According to LDA, the (001) face of rutile (TiO$_{2}$) (film thickness 7.4 Å) has an ionization potential (IP) of 6.00 eV. In the lab, it shows an ionisation energy of 7.36 eV (single crystal, (001) face, photoelectron spectroscopy).